Computed values

Hf3TiO8 (space group Pmm2, No. 25)
functional: HSE06+D3(BJ)
computed energy gap: 4.19 eV

AuAg7InSn (space group Pm, No. 6)
functional: r²SCAN
computed energy gap: 0.00 eV

LN (space group C2/m, No. 12), -1.6% uniaxial strain along [010]
functional: HSE06@PBE
computed energy gap: 5.54 eV
measured: unstrained LiNbO3 (R3c): optical gap = 3.7 eV (single crystal)

CdSe (space group P63/mmc)
functional: r²SCAN
computed energy gap: 0.51 eV
measured: CdSe (phase not stated): band gap = 1.7 eV (bulk macrocrystals)

Cs2PbGeBr6 (space group P4/mmm, No. 123), on the lattice of Cs2PbGeI6
functional: LDA
computed energy gap: 1.56 eV

Ba2BiNbO6 (space group I4/m, No. 87)
functional: HSE06@PBE
computed energy gap: 3.53 eV
measured: Ba2BiNbO6 (double perovskite, R-3): band gap = 2.8 eV (film, 300 K, UV-vis-NIR absorption)

Na2TlScBr6 (space group Fm-3m), at 8 GPa
functional: PBEsol
computed energy gap: 1.11 eV

SrCuZnGe2 (space group I-4m2)
functional: PBEsol
computed energy gap: 0.00 eV

Cd2SeTe (space group R3m, No. 160), +1.2% biaxial strain in the (0001) plane
functional: HSEsol
computed energy gap: 0.88 eV

Ag4ClI3 (space group P3m1, No. 156), +3% shear strain between [1-100] and [0001]
functional: HSE06@PBE
computed energy gap: 2.03 eV

KCuCl2 (space group P4/mmm, No. 123)
functional: B3LYP
computed energy gap: 2.48 eV

InGaBi2 (space group R-3m, No. 166)
functional: r²SCAN
computed energy gap: 0.00 eV